Crystal	Symmetry	System	Theory	Result	experiment
Sc3GeS2	P-3m1, #164	tantalum substitutional on scandium (TaSc) (next to 6 S), 16.7% Ta	DFT (r2SCAN)	lattice constant a 3.719 Å; lattice parameter c 9.211 Å; mean distance between the dopant and its 6 nearest neighbours 2.556 Å; ΔV/V (per-atom volumes) -2.754 %	-
Ti3CAsN	P-3m1, #164	phosphorus substitutional on nitrogen (PN), 1 in 8	DFT (r2SCAN)	lattice constant a 3.184 Å; lattice parameter c 16.68 Å; mean distance between the dopant and its 6 nearest neighbours 2.319 Å; ΔV/V (per-atom volumes) 2.356 %	-
Zr3FeSi3	C2/m, #12	germanium substitutional on silicon (GeSi) (next to 3 Fe), 1 in 18	DFT (PBEsol)	lattice constant a 9.865 Å; lattice parameter b 3.836 Å; lattice parameter c 12.81 Å; mean distance between the dopant and its 3 nearest neighbours 2.315 Å; ΔV/V (per-atom volumes) 0.339 %	-
LiCdInSe3	Cm, #8	phosphorus substitutional on selenium (PSe) (next to 1 Cd, 2 In and 1 Li), 1 in 18	DFT (r2SCAN)	lattice constant a 14.00 Å; lattice parameter b 4.223 Å; lattice parameter c 6.016 Å; mean distance between the dopant and its 4 nearest neighbours 2.540 Å; ΔV/V (per-atom volumes) -0.704 %	-
Hf3V2Se10	P-1, #2	bismuth substitutional on selenium (Bi_Se) (site 4 of 5), 1 in 20	rVV10	lattice constant a 3.680 Å; lattice parameter b 8.911 Å; lattice parameter c 11.56 Å; ΔV/V (per-atom volumes) 2.611 %	-
Au5Ag4Zn4	I4/m	-	DFT (r2SCAN)	lattice constant a 10.12 Å; lattice parameter c 4.156 Å; ρ 13.09 g/cm³; mean NN distance 2.687 Å; shortest nearest-neighbor distance 2.646 Å	-
Mg2Zn2S3Te	Cm, #8	aluminum substitutional on magnesium (AlMg) (next to 2 S and 2 Te), 25% Al	DFT (r2SCAN)	lattice constant a 13.24 Å; lattice parameter b 4.099 Å; lattice parameter c 6.971 Å; mean distance between the dopant and its 4 nearest neighbours 2.455 Å; ΔV/V (per-atom volumes) -0.122 %	-
Ba3Ge2Si2	Immm, #71	gallium substitutional on silicon (GaSi), 1 in 10	DFT (r2SCAN)	lattice constant a 4.199 Å; lattice parameter b 5.098 Å; lattice parameter c 19.33 Å; mean distance between the dopant and its 3 nearest neighbours 2.497 Å; ΔV/V (per-atom volumes) 0.575 %	-
IrAl3	P63/mmc, #194	arsenic substitutional on iridium (AsIr), 12.5% As	DFT (r2SCAN)	lattice constant a 4.273 Å; lattice parameter c 7.927 Å; mean distance between the dopant and its 11 nearest neighbours 2.857 Å; ΔV/V (per-atom volumes) 2.485 %	-
CaCuP2	Cmcm, #63	-	DFT (r2SCAN)	lattice constant a 4.131 Å; lattice parameter b 15.55 Å; lattice parameter c 4.321 Å; ρ 3.963 g/cm³; mean NN distance 2.479 Å; shortest nearest-neighbor distance 2.311 Å	-
NiPtBi2O8	P2/m, #10	-	DFT (r2SCAN)	lattice constant a 4.661 Å; lattice parameter b 6.610 Å; lattice parameter c 4.700 Å	-
NaCrSe2	P-3m1, #164	-	DFT (r2SCAN)	lattice constant a 3.748 Å; lattice parameter c 6.839 Å	-
ZrPt6Cu	P4/mmm, #123	-	DFT (r2SCAN)	lattice constant a 3.968 Å; lattice parameter c 7.815 Å; ρ 17.89 g/cm³; mean NN distance 2.760 Å; average distance from Cu to its 12 nearest neighbors 2.765 Å	-
Rb2NbCl6	Fm-3m, #225	-	DFT (r2SCAN)	lattice constant a 10.07 Å	a = 10.074 Å (300 K, powder X-ray diffraction)
Ir8Pd	I4/mmm	-	DFT (r2SCAN)	lattice constant a 8.189 Å; lattice parameter c 3.854 Å; ρ 21.13 g/cm³; mean NN distance 2.688 Å; shortest nearest-neighbor distance 2.671 Å	-
Ti3Ga2N	P4132, #213	carbon substitutional on nitrogen (CN), 1 in 4	DFT (r2SCAN)	lattice constant a 6.854 Å; mean distance between the dopant and its 6 nearest neighbours 2.154 Å; ΔV/V (per-atom volumes) 0.855 %	-